First-principles data

## hexagonal lithium antimonide
DFT (LDA) results
calculated band gap: 0.48 eV
expt.: band gap 1.0 eV (α, Na3As type, thermal gap, approximate)

## rock-salt cesium fluoride, (001) plane strained biaxially by -2%
DFT-PBEsol results
mean electron effective mass: 0.40 m_e

## B2 CoAl (Pm-3m), +1% uniaxial strain along [001]
optB86b-vdW results
calculated band gap: 0.00 eV
expt.: unstrained CoAl (Pm-3m): band gap 0 eV (metallic, no gap)

## Rb4Br3F (Pm-3m)
revPBE results
highest zone-centre vibration of the computed cell: 107.2 cm⁻¹

## IrCuAl2 (P4/mmm)
DFT-PBE results
volume: 13.6 Å³/atom

## 2H-copper scandium oxide
DFT-PBEsol results
volume: 12.6 Å³/atom
expt.: volume 12.78 Å³/atom (11 K, diffraction)

## Ag2CuAl (P3m1)
DFT (r2SCAN) results
resistivity times mean free path, ρλ (mean over directions): 10.52 10⁻¹⁶ Ω m²
resistivity times mean free path, ρλ (in the basal plane): 9.688 10⁻¹⁶ Ω m²
resistivity times mean free path, ρλ (along c): 12.69 10⁻¹⁶ Ω m²
Poisson's ratio (Hill average): 0.357
longitudinal speed of sound in a polycrystal: 4.411 km/s
transverse speed of sound in a polycrystal: 2.078 km/s

## KMgP (P4/nmm)
DFT (LDA) results
hole mass (harmonic mean over directions): 0.647 m_e

## rock-salt LiCl (Fm-3m), at 2 GPa
DFT (r2SCAN) results
remark: doubtful
mean electron effective mass: 0.47 m_e

## C3Si5 (P-4m2)
DFT (LDA) results
volume: 12.0 Å³/atom

## AlB2-type TiB2 (P6/mmm)
DFT (r2SCAN) results
resistivity times mean free path, ρλ (along c): 26.36 10⁻¹⁶ Ω m²

## KYO2 (R-3m), lattice parameters set to KLaO2 values
PET-OMAD-S (machine-learned potential) results
elastic constant C44: 18.88 GPa
Poisson's ratio (Hill average): 0.191
longitudinal speed of sound in a polycrystal: 5.004 km/s
transverse speed of sound in a polycrystal: 3.092 km/s
elastic Debye temperature: 387.6 K

## CaCN2 (calcium cyanamide) (R-3m)
HSE06@PBE results
calculated smallest direct gap: 5.646 eV

## ScInAl2N4 (R3m)
DFT-PBEsol results
remark: without LO-TO splitting
highest zone-center phonon frequency: 711 cm-1

## rock-salt LaP (Fm-3m)
DFT (r2SCAN) results
density of states within about 0.4 eV of the Fermi level: 0.136 states/eV per atom

## Ni3Y2S2 (R-3m), lattice parameters set to Ni3In2S2 values
DFT-PBEsol results
phonon-limited resistivity at 300 K: 31.1 μΩ cm

## TiSiC2 (P3m1), ε_[0001] = -1%, uniaxial
PET-OMAD-S (machine-learned potential) results
volume: 11.6 Å³/atom

## diamond-cubic germanium (Fd-3m)
DFT-PBE results
volume: 24.2 Å³/atom
expt.: volume 22.64 Å³/atom (298 K, diffraction)

## alpha-Ta2C (P-3m1), at 6 GPa
DFT (r2SCAN) results
volume: 13.5 Å³/atom
expt.: Ta2C (P-3m1) at ambient pressure: volume 13.77 Å³/atom (293 K, diffraction)

## ilmenite-type MgSnO3 (R-3)
PET-OMAD-S (machine-learned potential) results
bulk modulus: 148 GPa

## fcc calcium (Fm-3m), (001) plane strained biaxially by -1.5%
PET-OMAD-S (machine-learned potential) results
energy relative to the unstrained cell: 1.056 meV/atom
mean in-plane stress, positive in tension: -0.289 GPa

## Ga2AlAs3 (I-4m2)
rSCAN results
volume: 22.9 Å³/atom

## RbO (P63/mmc)
GLLB-SC results
remark: doubtful
hole mass (harmonic mean over directions): 3.321 m_e

## SrMg2As2 (P-3m1), lattice parameters set to SrCd2As2 values
vdW-DF-C09 results
calculated band gap: 1.37 eV

## Ru2Si (P-62m), lattice parameters set to Pd2Si values
DFT-PBE results
density of states within about 0.2 eV of the Fermi level: 1.246 states/eV per atom
spin polarisation near the Fermi level: -14.81 %
largest spin moment on one atom: 0.234 μB

## hexagonal diamond silicon (P63/mmc)
DFT (r2SCAN) results
volume: 20.1 Å³/atom
expt.: Si (Fd-3m): volume 20.02 Å³/atom (diffraction)

## wurtzite ZnS (P63mc), +1% uniaxial strain along [0001]
PW91 results
lowest optical phonon at the zone centre (negative if imaginary): 93.13 cm⁻¹

## Pt2Al3 (P-3m1)
DFT (r2SCAN) results
density of states within about 0.2 eV of the Fermi level: 0.164 states/eV per atom
Drude plasma energy (mean over directions): 5.571 eV
Drude plasma energy (in the basal plane): 6.093 eV
Drude plasma energy (along c): 4.343 eV
resistivity times mean free path, ρλ (mean over directions): 17.03 10⁻¹⁶ Ω m²
resistivity times mean free path, ρλ (in the basal plane): 14.22 10⁻¹⁶ Ω m²

## Ga2AlP2Sb (I-4m2)
DFT (r2SCAN) results
formation energy: -0.44 eV/atom

## delafossite cuprous aluminate (R-3m)
PET-OMat-S (machine-learned potential) results
elastic constant C44: 32.89 GPa
Poisson's ratio (Hill average): 0.305
longitudinal speed of sound in a polycrystal: 7.286 km/s
transverse speed of sound in a polycrystal: 3.861 km/s
elastic Debye temperature: 592.4 K

## B2 ruthenium aluminide (Pm-3m), (001) biaxial strain, ε_∥ = -3%, ε_⊥ = 0
DFT-PBEsol results
resistivity from phonons at 300 K (in the basal plane): 5.515 μΩ cm
resistivity from phonons at 300 K (along c): 5.496 μΩ cm
electron-phonon coupling constant λ: 0.340
electrons' mean free path at 300 K: 10.38 nm
expt.: unstrained RuAl (Pm-3m): resistivity 14.3 μΩ cm (polycrystal, 300 K, van der Pauw)

## zinc-blende gallium arsenide (F-43m), ε = +2.4% along [110], all other strain components zero
DFT (r2SCAN) results
energy relative to the unstrained cell: 5.522 meV/atom
uniaxial stress, positive in tension: 3.137 GPa